Cd1 Cu1 F4 (space group I4/mcm) by r2SCAN+U => net magnetization 0.00 μB/atom
Al1 Cu2 In1 S3 Se1 (space group P1), As-for-Se substitution by r2SCAN, against HSE06's band edges => energy of the defect's acceptor level (E_VBM = 0) 1.01 eV, depth of the deepest CTL from the closest band edge 0.86 eV
Br1 O4 Sr2 V1 (space group Pbcm) by DD-r2SCANH with spin-orbit coupling => excess of the smallest direct bandgap over the fundamental bandgap at the DD-r2SCANH level 0.02 eV
Ag5 Rb1 Se3 (space group P4/nbm) by r2SCANh => volume per atom 23.0 Å^3/atom; vs measured: volume 22.83 Å³/atom (diffraction)
Ba3 Bi4 Pt4 (space group Immm) by r2SCAN => net magnetization 0.00 μB/atom
n = 3 Ruddlesden–Popper Sr₄Ti₃O₁₀, Na interstitial by the study of a defect (r2SCAN, against HSE06's band edges) => mid-gap defect formation energy in the most favourable chemical-potential limit 0.38 eV, formation energy of the interstitial with the Fermi level at midgap, referenced to the pure element 0.38 eV
Co1 Nb4 Si1(1 0 2) (space group P4/mcc), no spin by r2SCAN => WF 3.81 eV
FeCo4Al (space group C2/m) by r2SCAN+rVV10 => volume per atom 11.3 Å^3/atom
Mg2TaN3 (space group Cmc21), start: r²SCAN by GW (G0W0 from r2SCAN) => computed band gap 4.69 eV
La1 Nb8 O32 Pr7 (space group C2) by r2SCAN (remark: 4f moments left out) => net magnetization 0.00 μB/atom
Au3 Pd2 Sr3 (space group Cmcm) by r2SCAN => shear modulus of elasticity 17 GPa, E-modulus 46 GPa
CaLu2Co9 (space group R-3m) by r2SCAN => ρ_calc 8.91 g/cc, formation energy with respect to competing phases 53 meV/atom, atomization energy per atom 4.51 eV atom⁻¹, DOS(EF) 0.84 per eV per atom
rock-salt strontium oxide by the study of doping limits (r2SCAN, against HSE06's band edges) => upper limit of the Fermi level under n-type doping, measured down from the CBM -0.354 eV, E_pin(p-type) − E_VBM 0.19 eV
Ga1 O6 Y3 (space group R3̄) by r2SCAN+rVV10 => equilibrium crystal shape (ECS) elongation 1, flatness of the equilibrium crystal shape 1.02, Wulff area ratio A_{hkl}/A_total for the dominant form 33 %, mean specific surface energy of the Wulff polyhedron 1.50 J/m^2, 5 nm particle formation energy -3.301 eV atom⁻¹, equilibrium morphology sphericity 0.945
SrPbBi2TiNb2O12 (space group I4mm), (101) surface by r2SCAN+rVV10 => depth of the conduction band minimum below the vacuum level in semilocal DFT 3.81 eV, depth of the valence band maximum below the vacuum level in semilocal DFT 5.43 eV
Tl4CaCl6 (space group R-3c) by r2SCAN+rVV10 => net magnetization 0.00 μB/atom
Ca1 Te4 Tm2 (space group P2/m) by r2SCANh (remark: 4f moments left out) => net magnetization 0.00 μB/atom
Os1 Pd1 Sb6(1 0 1̄) (space group C2/m) by r2SCAN+rVV10 => WF 4.64 eV
HfOs (space group Pm-3m), (100) surface by r2SCAN => WF 3.34 eV
Ag3 La1 Sn2 (space group P6/mmm) by r2SCAN+rVV10 => shear modulus of elasticity 27 GPa, E-modulus 72 GPa
Hf1 N5 Zr4(011̄2) (space group R3̄m) by r2SCAN => adsorption energy of the undissociated CH₄ molecule with the r²SCAN meta-GGA -0.20 eV
gadolinium chromite (space group Pnma), neutral O-site vacancy by r2SCAN => E_vac (most electronegative element) 5.62 eV, change in net magnetic moment per vacancy 0.00 Bohr magnetons
K2 Mn1 O7 V2 (space group P4̄2₁m) by r2SCAN+U => net magnetization 0.00 μB/atom
Zr4O (space group R-3), (11-26) surface by r2SCAN+rVV10 => surface energy 2.01 J/m^2
As4 Be1 Cd1 Ge2 (space group I4̄) by r2SCAN+rVV10 => ρ_calc 5.30 g/cc, formation energy with respect to competing phases 38 meV/atom, atomization energy per atom 3.35 eV atom⁻¹
N1 O4 Pr1 (space group Pcca) by HSE06 (remark: 4f levels left out) => computed band gap 4.51 eV
beta-bismuth niobate by HSE06 => computed band gap 3.76 eV; vs measured: optical gap 3.36 eV (at an unstated temperature, by diffuse reflectance, on a polycrystal)
Al1 Ir1 Li2 (space group F4̄3m) by r2SCAN => shear modulus of elasticity 48 GPa, E-modulus 124 GPa
Cd3 Mg1 Se4 (space group P4̄3m) by HSE06 => hole Fermi surface complexity factor (HSE06) 1.9, smallest eigenvalue of the HSE06 hole effective mass tensor 0.86 m_e, largest principal hole effective mass (HSE06) 0.86 m_e, minimum vertical separation between the two highest valence bands near the VBM (HSE06) 0.00 eV, assured HSE06 complexity factor for holes 1.9, assured hole density-of-states effective mass (HSE06) 1.32 m_e
Cd1 Se5 Zn4(1 0 0) (space group I4̄m2) by r2SCAN+rVV10 => surface energy 0.53 J/m^2
KSbP2S6 (space group P21), (10-1) surface by r2SCAN+rVV10 => surface energy 0.20 J/m^2
silicon monoselenide (space group Pnma) by r2SCAN+D4 => bulk modulus 23 GPa